DFT results

We ran PBE0 on CdTe ((001)-plane biaxial strain: +1.2%) and found that its calculated smallest direct gap is 2.040 eV. Experiment gives unstrained CdTe (cubic, F-43m) a band gap of 1.45 eV. When cubic Laves phase LaIr2 is calculated with PBE (remark: doubtful), the density of states within about 0.2 eV of the Fermi level is 0.544 states/eV per atom. When AlN (under 3 GPa pressure) is calculated with PBE+D3(BJ), the calculated band gap is 4.30 eV. As measured, AlN (hexagonal, P63mc) at ambient pressure has a band gap of 6.28 eV (0 K). When cubic NbO [Pm-3m, no. 221] is calculated with LDA, the volume is 11.9 Å³ per atom. When it is measured, the volume is 12.44 Å³/atom (diffraction). When GaBP2 [R3m] is calculated with PBE+D3(BJ), the lowest optical phonon at the zone centre (negative if imaginary) is 124.3 cm⁻¹. We ran PBEsol on akimotoite (MgSiO3) [R-3] and found that its lattice constant a is 4.748 Å, its lattice constant c is 13.58 Å, its density is 3.773 g/cm³, its mean distance to the nearest neighbour is 1.818 Å, its shortest distance from Mg to its first shell of neighbours is 1.996 Å and its longest distance from Mg to its first shell of neighbours is 2.174 Å. When it is measured, a = 4.729, c = 13.559 Å (diffraction) and the density is 3.8 g/cm³ (ilmenite, 298 K). When cubic HfPdSi [F-43m, no. 216] is calculated with PBEsol, the bulk modulus is 160 GPa. We ran MACE-MPA-0 (machine-learned potential) on tetragonal TiNbCN [P4/mmm, no. 123] and found that its volume is 10.5 Å³ per atom. We ran r2SCAN on defect chalcopyrite CdGa2S4 [I-4, no. 82] and found that its hole mass (harmonic mean over directions) is 0.521 m_e. Experimentally, CdGa2S4 (I-4) has a hole mass of 0.59 m_e (single crystal, 10 K, analysis of measured exciton spectra). We ran PBEsol on GaAs (+1.5% [001] uniaxial strain) (remark: without LO-TO splitting) and found that its top optical phonon is 266 cm⁻¹. Experimentally, unstrained GaAs (F-43m) has a highest zone-centre phonon of 269.1 cm⁻¹ (polycrystal, 295 K, micro-Raman). We ran HSE06@PBE on cubic Au2S [Pn-3m, no. 224] (ε_biax = +2% in the (001) plane, all other strains zero) and found that its calculated smallest direct gap is 2.777 eV. We ran r2SCAN on trigonal PdCuSn2 [P-3m1, no. 164] and found that its resistivity times mean free path, ρλ (mean over directions) is 10.36 10⁻¹⁶ Ω m², its resistivity times mean free path, ρλ (in the basal plane) is 9.418 10⁻¹⁶ Ω m², its resistivity times mean free path, ρλ (along c) is 12.96 10⁻¹⁶ Ω m², its Poisson's ratio (Hill average) is 0.346, its longitudinal speed of sound in a polycrystal is 4.133 km/s and its transverse speed of sound in a polycrystal is 2.003 km/s. When monoclinic ordered MgTe0.75Se0.25 [Cm, no. 8] is calculated with GLLB-SC, the mean electron mass is 0.27 electron masses. We ran PBE+D3(BJ) on zinc blende BeTe and found that its volume is 21.8 Å³ per atom. We ran PET-OMAD-S (machine-learned potential) on rhombohedral RuGa [R-3m, no. 166] and found that its bulk modulus is 206 GPa. When hcp Sc [P63/mmc, no. 194] (under 4.5 GPa pressure) is calculated with PW91, the density of states within about 0.2 eV of the Fermi level is 1.873 states/eV per atom and the mean Fermi velocity is 2.424 10⁵ m/s.